| compound | space group | case | functional | volume per atom [Å³ per atom] | experimental value |
|---|---|---|---|---|---|
| Ca$_2$CuO$_2$Cl$_2$ | I4/mmm, #139 | -2.4% (001) biaxial strain | DFT (PBEsol) | 15 | unstrained Ca2CuO2Cl2 (I4/mmm): volume 15.99 Å³/atom (diffraction) |
| WReS4 | P-6m2 | - | rev-vdW-DF2 | 18 | - |
| Mg$_3$PdAu$_8$ | P-4m2, #115 | - | SevenNet-l3i5 (machine-learned potential) | 20 | - |
| Pd$_2$Ni$_3$ | C2/m, #12 | treated as non-magnetic | r2SCAN meta-GGA | 12 | - |
| PdSe | Fm-3m, #225 | - | DFT (PBE) | 19 | PdSe (P42/mbc): volume 19.50 Å³/atom (153 K, diffraction) |
| antifluorite Mg$_2$Pb | - | -1% uniaxial strain parallel to [110] | EAM (force field) | 31 | unstrained Mg2Pb (Fm-3m): volume 26.38 Å³/atom (293 K, diffraction) |
| LiScAuSn | F-43m, #216 | - | PET-OMat-S (machine-learned potential) | 19 | - |
| Ta$_3$NiC$_4$ | Immm, #71 | - | DFT (PBE) | 10 | - |
| 1T-SnS$_2$ | - | -1% (0001) biaxial strain | DFT-LDA | 22 | - |
| B2 LuAu | Pm-3m | - | DFT (PBEsol) | 21 | volume 21.35 Å³/atom (diffraction) |
| CdAlS$_2$Cl | P2/m, #10 | pressurized to 4.5 GPa | r2SCAN+D3(BJ) | 21 | - |
| YC2 | I4/mmm | - | DFT (PBEsol) | 11 | - |